Crystal; Symmetry; Case; Functional; Remark; Result; measured
YVO4 (yttrium orthovanadate); I41/amd, no. 141; -; r2SCAN+U; -; "mass per unit volume 4.24 g/cc; energy above the convex hull of competing phases -194 meV atom⁻¹"; density 4.25 g/cm³ (zircon, calculated from X-ray cell)
SrMnGe; P4/nmm; (001) surface; r2SCAN meta-GGA; on (001), C next to Sr, H to Ge; E_ads(dissociated CH4, adjacent fragments, r2SCAN) 0.88 eV; -
InCrS2; P2/c, no. 13; -; r2SCAN meta-GGA; -; ΔEf -0.8 eV atom⁻¹; -
ordered Sn0.125Ge0.75Si0.125; I-42m, no. 121; -; HSE06 hybrid DFT; -; calculated band gap Eg 0.5 eV; -
Be2WO4N3F2; Cmc21, no. 36; -; r2SCAN+rVV10; -; atomic volume 14 Å3/atom; -
MgAlSnN3; Cc, no. 9; -; HSE06 hybrid DFT; -; total magnetic moment per atom 0.0 μ_B/atom; -
LiCaAlN2; P-1; -; r2SCAN meta-GGA; -; ΔEf -1.2 eV atom⁻¹; -
ordered Mg0.5Hg0.25Zn0.25Se; I-42m, no. 121; -; r2SCAN+rVV10; -; "ionisation energy of a hydrogen-like donor 22.7 meV; hydrogenic donor radius 31.7 Å; effective static dielectric constant seen by a point charge 10.0"; -
Sc2ZrRe3Os2; R-3m, no. 166; -; r2SCAN meta-GGA; -; "mass per unit volume 13.45 g/cc; energy above the convex hull of competing phases 105 meV atom⁻¹; cohesive energy 6.93 eV atom⁻¹; DOS at the Fermi level 0.80 per eV per atom"; -
Hf3CoCu5; P-62m, no. 189; -; r2SCAN+rVV10; -; ΔEf -0.1 eV atom⁻¹; -
AgBi23Al8O48; Pm, no. 6; -; r2SCANh; -; total magnetic moment per atom 0.0 μ_B/atom; -
PbI2 (lead iodide); Cccm, no. 66; -; r2SCAN+rVV10; -; atomic volume 43 Å3/atom; PbI2 (R-3m): volume 41.84 Å³/atom (diffraction)
TlMg4Te30O65; R3; no spin; r2SCAN meta-GGA; -; "mass per unit volume 5.82 g/cc; cohesive energy 3.84 eV atom⁻¹"; -
Sr4Al6O13; I-43m, no. 217; -; a learned potential, on slabs that it relaxed and DFT didn't; -; "area-weighted surface energy of the Wulff shape (MLIP-relaxed slabs, no DFT relaxation) 1.47 J/m2; fractional contribution of the dominant facet family to the Wulff surface area, using MLFF-relaxed rather than DFT-relaxed slabs 44 %; flatness of the Wulff construction from slabs optimized with a machine-learned interatomic potential and not with DFT 1; elongation of the equilibrium crystal shape from slabs relaxed with a machine-learned potential rather than DFT 1; sphericity of the equilibrium crystal shape from slabs relaxed with a machine-learning potential rather than DFT 0.98"; -
In2W2N3; P-6m2; -; r2SCAN+rVV10; -; "average surface energy γ_avg of the Wulff particle 1.11 J/m2; dominant facet family's share of the equilibrium crystal shape (ECS) area 55 %; equilibrium crystal shape (ECS) flatness 2.8; elongation of the equilibrium crystal shape 1; sphericity of the equilibrium crystal shape 0.77; energy of formation of a 5 nm nanocrystal -0.280 eV atom⁻¹"; -
tetragonal lanthanum dicarbide; -; -; r2SCAN+rVV10; -; ΔEf -0.3 eV atom⁻¹; formation enthalpy -17 kcal/mol (298 K)
Na2Sc24Sb6N21; C2/m, no. 12; -; r2SCAN meta-GGA; -; ΔEf -1.8 eV atom⁻¹; -
ordered Hf1.5Zr1.5O5Se(010) surface; P21/c, no. 14; -; r2SCAN+rVV10; -; surface energy γ 1.9 J/m2; -
MgBe3Po2Te2; P-4m2, no. 115; H_i center; r2SCAN+rVV10, against HSE06's band edges; -; "donor ionization energy ΔED from the conduction band edge 1.98 eV; acceptor transition level relative to the valence band maximum 0.45 eV; depth ΔE of the deepest defect level from the closer of Ec and Ev 0.45 eV; formation energy of interstitial H⁺ with the Fermi level at the valence band maximum 1.40 eV"; -
Mg5PdCd4Si10P20; I-4; -; r2SCAN meta-GGA; -; Young's modulus 102 GPa; -
NaCa12Sn4SbTe18; Cm, no. 8; V_Ca^0 center, Ca-rich conditions; r2SCAN meta-GGA; -; ΔEf 3.8 eV; -
Mn2TaAl; Fm-3m; -; r2SCAN meta-GGA; -; ΔEf -0.2 eV atom⁻¹; -
Li4Cu2SbAsS8(100) surface; Cm, no. 8; -; r2SCAN meta-GGA; may be polar; surface energy γ 0.2 J/m2; -
Ca17CuMo6O35F(1-20) surface; P1, no. 1; -; r2SCAN meta-GGA; perhaps lowered by a distortion; surface energy γ 0.9 J/m2; -
BeAlRhO4; Pnma, no. 62; -; HSE06 hybrid DFT; -; calculated band gap Eg 3.7 eV; -
Li3CaYSiN4; C2/m, no. 12; -; r2SCAN meta-GGA; -; "shear modulus μ 91 GPa; Young's modulus 214 GPa"; -
LiNbO3-type magnesium metastannate; -; -; r2SCAN meta-GGA; -; total magnetic moment per atom 0.0 μ_B/atom; -
CuTcO4; I41/a; -; r2SCAN+U; -; total magnetic moment per atom 0.0 μ_B/atom; -
LaBi12Sc11O36; P1, no. 1; -; r2SCAN meta-GGA; -; mass per unit volume 7.41 g/cc; -
WBS4; P21, no. 4; -; HSE06+D3; -; calculated band gap Eg 2.5 eV; -
PaBeAl3C4; Cm, no. 8; -; r2SCAN meta-GGA; -; "shear modulus μ 94 GPa; Young's modulus 239 GPa"; -
RbKHfO2(O2); Pca21, no. 29; -; r2SCAN meta-GGA; -; calculated band gap Eg 4.2 eV; -